crystal, space group, case, functional, remark, result, expt.
HfW₃B₄, Pmm2, -, r2SCAN, -, density 14.79 g/cm³; mean distance to the nearest neighbour 2.107 Å; lattice constant a 3.119 Å; lattice constant b 3.224 Å; lattice constant c 8.632 Å; mean distance from the Hf site to its 7 nearest neighbours 2.443 Å, -
AlSeCl₇, P1, at 4 GPa, MACE-MPA-0+D3(BJ) (machine-learned potential), -, lowest optical phonon at the zone centre (negative if imaginary) 59.77 cm⁻¹, -
NaGaAs, C2/m, shear strain of +2.25% between the [001] and [010] directions, HSE06, -, mean distance to the nearest neighbour 2.660 Å; shortest distance from Ga to its first shell of neighbours 2.516 Å; longest distance from Ga to its first shell of neighbours 2.612 Å, -
cadmium telluride, -, at 2 GPa, PBEsol, without LO-TO splitting, highest zone-center phonon frequency 153 cm-1, CdTe (F-43m) at ambient pressure: highest zone-centre phonon = 141 cm⁻¹ (Raman scattering)
Ca₂AlIn₃O₈, Pm, -, r2SCAN, -, mean distance from Al to its 6 nearest neighbours 1.973 Å; mean distance from In to its 6 nearest neighbours 2.164 Å, -
Hg₄ZnSe₂Te₃, R3m, (112̄0) in-plane biaxial strain of -2%, r2SCAN, -, volume 31.1 Å³/atom, -
TaP2, P-1, -, PET-OMAD-S (machine-learned potential), -, volume 15.6 Å³/atom, -
TiAu₄Zn₃, P4/mmm, -, PET-OMAD-S (machine-learned potential), -, shear modulus (Hill average) 27.85 GPa; Young's modulus (Hill average) 78.13 GPa; elastic constant C11 204.8 GPa; elastic constant C12 71.85 GPa; elastic constant C13 126.5 GPa; elastic constant C33 146.3 GPa, -